ZrNi2Ge3 [I4/mmm] by DFT-r2SCAN => formation energy from the elements -0.5 eV/atom
HfZrNi2Si4 [P4mm], at 4 GPa by DFT-r2SCAN => unit cell dimension a 3.648 Å, c-axis lattice parameter 8.769 Å, D_calc 7.107 g/cm^3, average nearest-neighbour interatomic distance 2.468 Å, shortest Zr–X distance (X in the first shell) 2.752 Å, distance from zirconium to the furthest atom in its first coordination sphere 2.953 Å
V2MoGe6 [C222] by DFT-PBEsol => incompressibility 160 GPa
Mo2GaC MAX phase [P63/mmc] by DFT-PBEsol => cell volume per atom 13 A^3/atom
Ba2Ag4Sn3P [P-4m2] by DFT-r2SCAN => D_calc 7.046 g/cm^3, average nearest-neighbour interatomic distance 2.941 Å, unit cell dimension a 4.819 Å, c-axis lattice parameter 11.09 Å, average nearest-neighbor distance at the 4-coordinate P site 2.750 Å
Ba3Ga2Ge2 [Immm] by OFR2 => formation energy from the elements -0.6 eV/atom
LiAlO2 [I-42d], I-4 order by DFT-PBEsol => cell volume per atom 10 A^3/atom; vs experiment: LiAlO2 (P41212): volume = 10.52 Å³/atom (diffraction)
CaAg5AlGa [Cmcm] by PET-OMat-S (machine-learned potential) => cell volume per atom 19 A^3/atom
Ru2Ge3 [C2/c] by PET-OMat-S (machine-learned potential) => polycrystalline shear modulus in the Voigt-Reuss-Hill approximation 63.96 GPa, E_VRH 163.6 GPa, Voigt-Reuss-Hill Poisson ratio ν_VRH 0.279, longitudinal sound speed in the polycrystalline material 5.095 km s⁻¹, transverse elastic wave velocity in the polycrystal 2.822 km s⁻¹, elastic-constant Debye temperature TD 361.4 K; vs experiment: Ru2Ge3 (room-temperature modification, Pbcn): Debye temperature = 435 K (1.5 to 5 K, calorimetric, heat capacity)
Hf2PdC [Cmcm] by BEEF-vdW => electronic density of states near the Fermi level (within about 0.2 eV) 0.590 states/eV per atom
Fe8Si [I4/mmm], spins ferromagnetic by DFT-PBEsol => cell volume per atom 10 A^3/atom
La2MnZnAs2S2 [P-4m2] by DFT (LDA) => magnetization M 0.0 Bohr magnetons per atom